DFT results

compound & space group & case & experiment & functional & remark & formation energy from the elements [eV atom⁻¹] \\
\hline
orthorhombic Bi$_5$Sc$_{10}$Sb$_3$Te$_2$ & Amm2, orthorhombic & - & - & r2SCAN-L & doubtful: it includes the strain energy of another functional's geometry & -0.94 \\
trigonal ordered Ga$_{0.5}$Al$_{0.5}$As & P3m1, trigonal & - & - & LDA & - & -0.38 \\
triclinic In$_3$La$_3$Se$_2$S$_4$ & P1, triclinic & - & - & PET-OMAD-S (machine-learned potential) & - & -1.31 \\
rhombohedral Ag$_3$Pt$_4$ & R3, rhombohedral & - & - & r2SCAN-L & doubtful: it includes the strain energy of another functional's geometry & -0.01 \\
cubic Ir$_2$Ti & Fd-3m, cubic & - & - & PBEsol & - & -0.36 \\
M-type TaYO$_4$ & - & - & formation enthalpy -2067 kJ/mol, or -3.571 eV/atom (powder, 298 K, oxide melt solution calorimetry) & LDA & doubtful: it includes the strain energy of another functional's geometry & -3.66 \\
triclinic C$_6$H$_4$F$_4$Br$_2$N$_2$ & P-1, triclinic & - & - & r2SCAN+rVV10 & doubtful: it includes the strain energy of another functional's geometry & -0.52 \\
rhombohedral LaFI$_2$ & R3m, rhombohedral & - & - & r2SCAN+D3(BJ) & - & -2.93 \\
orthorhombic AuScBaTe$_3$ & Cmcm, orthorhombic & - & - & PBEsol & - & -1.13 \\
Si2BiO3 & Cmcm & - & - & r2SCAN+rVV10 & - & -1.08 \\
rhombohedral In$_7$P$_2$As$_3$Sb$_2$ & R3m, rhombohedral & - & - & PBEsol & - & -0.13 \\
hexagonal GaCuU & P-62m, hexagonal & - & - & r2SCAN & - & -0.16 \\
trigonal ZrCuF$_6$ & P-3, trigonal & - & - & rev-vdW-DF2 & - & -2.88 \\
tetragonal LaBaS$_2$F & P4/nmm, tetragonal & - & - & PET-MAD-S 1.6 (machine-learned potential) & - & -3.00 \\
orthorhombic SnAg$_2$Se$_3$ & Cmc2$_1$, orthorhombic & - & - & MACE-MPA-0 (machine-learned potential) & - & -0.25 \\
In6AsS4 & Cmcm & - & - & HSE06 & doubtful: it includes the strain energy of another functional's geometry & -0.35 \\
Co8NiIr & P3m1 & - & - & PET-OMat-S (machine-learned potential) & - & 0.03 \\
Sc2Pt6B & Fm-3m & - & - & HSE06 & doubtful: it includes the strain energy of another functional's geometry & -1.13 \\
tetragonal Fe$_2$Pb$_3$O$_4$Cl$_2$ & I4/mmm, tetragonal & - & - & r2SCAN & - & -1.21 \\
Sr₄AsBr₅ & C2/m & - & - & mBEEF & - & -2.24 \\
hexagonal Cu$_3$Mg$_2$Ge & P6$_3$/mmc, hexagonal & - & - & SevenNet-0 (machine-learned potential) & - & -0.21 \\
tetragonal Sn$_2$Os$_2$Pu & I4/mmm, tetragonal & - & - & PBEsol & - & 0.21 \\
tetragonal Al$_3$Ni$_2$Ru & P4/mmm, tetragonal & - & - & HSE06 & doubtful: it includes the strain energy of another functional's geometry & -0.82 \\
tetragonal Au$_3$BaSi & P4/nmm, tetragonal & - & - & LDA & doubtful: it includes the strain energy of another functional's geometry & -0.56 \\
Ga4AlSb2As3 & Imm2 & - & - & PBEsol & - & -0.22 \\
Pd7AlGe2 & I4/mmm & - & - & BEEF-vdW & - & -0.51 \\
monoclinic PtPdCo$_6$Zr$_8$ & P2/m, monoclinic & - & - & PBEsol & doubtful & -0.40 \\
cubic SnInNi & F-43m, cubic & - & - & LDA & - & -0.26 \\
tetragonal AlPd$_2$Mn$_2$Ti$_2$Ge & P-4m2, tetragonal & - & - & HSE06 & - & -0.18 \\
tetragonal Mo$_2$PbCaO$_8$ & I-4, tetragonal & - & - & revTPSS & doubtful: it includes the strain energy of another functional's geometry & -2.09 \\
hexagonal CdSe & P6$_3$/mmc, hexagonal & started as NiAs type & CdSe (α, P63mc): formation enthalpy -143.1 kJ/mol (298 K) & r2SCAN+D3(BJ) & - & -0.62 \\
orthorhombic ordered In$_{0.25}$Al$_{0.75}$P$_{0.75}$Sb$_{0.25}$ & Pmm2, orthorhombic & - & - & r2SCAN & - & -0.48 \\